First-principles data

Crystal & Symmetry & Case & Functional & Cell volume per atom [Å3/atom] & measured \\
\hline
GaAl$_{3}$N$_{4}$ & P$\bar{4}$3m, cubic & - & r2SCAN-L & 10.6 & - \\
tetragonal perovskite PbTiO$_{3}$ & - & -1.2% uniaxial strain along [100] & r²SCAN & 13.2 & unstrained PbTiO3 (P4mm): volume = 12.67 Å³/atom (158 K, diffraction) \\
MgTe & R3m & - & PET-MAD-S 1.6+D3(BJ) (machine-learned potential) & 33.1 & MgTe (P63mc): volume = 32.42 Å³/atom (diffraction) \\
Ba$_{6}$MoWO$_{12}$ & R$\bar{3}$, rhombohedral & - & PET-OMat-S (machine-learned potential) & 19.2 & - \\